First-principles data

With HSE06 hybrid DFT, we obtain for Cd4Co [I4/m, #87] an atomic volume of 18.8 Å^3/atom.

Calculations on MgIn2SiO6 [R3, #146] with r2SCAN meta-GGA yield an atomic volume of 10.4 Å^3/atom.

With rSCAN, we obtain for AuInPd [F-43m, #216] an atomic volume of 20.8 Å^3/atom.

With r2SCAN meta-GGA, we obtain for Si3C [Imm2] an atomic volume of 15.0 Å^3/atom.

Calculations on CaPbTi2O6 [P4mm, #99] with MACE-MPA-0+D3(BJ) (machine-learned potential) yield an atomic volume of 12.2 Å^3/atom.

Calculations on ordered Sn0.3Si0.7 [I-4m2, #119] (0.5 GPa) with PET-OMAD-S (machine-learned potential) yield an atomic volume of 23.6 Å^3/atom.

With r²SCAN+D3(BJ), we obtain for HfZrS4 [P-3m1] (+2.25% biaxial strain in the (0001) plane) an atomic volume of 23.2 Å^3/atom.

Calculations on YAgOTe [R-3m, #166] with DFT (PBEsol) yield an atomic volume of 20.2 Å^3/atom.

With DFT (PBEsol), we obtain for CdZnSi2SbP3 [P1] (at 2 GPa) an atomic volume of 21.1 Å^3/atom.

With vdW-DF2, we obtain for ordered TiPtCuIn0.5Al0.5 [P-4m2, #115] an atomic volume of 16.5 Å^3/atom.

With HSE06 hybrid DFT, we obtain for Mn2CoSn [F-43m, #216] an atomic volume of 15.3 Å^3/atom.

With r²SCAN+D3(BJ), we obtain for In3Se2S2 [C2/m, #12] (under biaxial strain of -1.5% in the (001) plane) an atomic volume of 23.0 Å^3/atom.

With r²SCANh, we obtain for Fr3CsAt4 [Im-3m, #229] an atomic volume of 54.1 Å^3/atom.

With DFT (PBEsol), we obtain for Pd2In [Fd-3m, #227] an atomic volume of 17.2 Å^3/atom.

Calculations on Li3PS4 [I-42m, #121] with PET-OMAD-S (machine-learned potential) yield an atomic volume of 19.1 Å^3/atom.

With PET-MAD-S 1.6 (machine-learned potential), we obtain for BaLaPd2Sb2 [P-3m1, #164] an atomic volume of 27.5 Å^3/atom.

Calculations on Sn3Bi2Se6 [P-31m, #162] with r²SCAN+rVV10 yield an atomic volume of 29.1 Å^3/atom.

With r2SCAN meta-GGA, we obtain for W2RuNi [Pmm2] (+2% uniaxial strain along [001]) an atomic volume of 14.1 Å^3/atom.

Calculations on YScV2O8 [I-4, #82] with OFR2 yield an atomic volume of 11.0 Å^3/atom.

Calculations on Mn3CdN [Pm-3m] with MS2 (remark: not the ground state) yield an atomic volume of 12.9 Å^3/atom.

Calculations on B2 RhAl (under biaxial strain of -2% in the (110) plane) with r2SCAN meta-GGA yield an atomic volume of 12.9 Å^3/atom.

With DFT-LDA, we obtain for full-Heusler TiRu2Ge an atomic volume of 13.3 Å^3/atom.

As measured, unstrained NbCrN (P4/nmm) has a volume of 11.36 Å³/atom (diffraction). Calculations on NbCrN [P4/nmm] (-2% uniaxial strain along [001]) with r²SCAN+SOC yield an atomic volume of 11.0 Å^3/atom.

With PET-OMat-S (machine-learned potential), we obtain for Heusler TiRu2Sn [Fm-3m] an atomic volume of 15.6 Å^3/atom.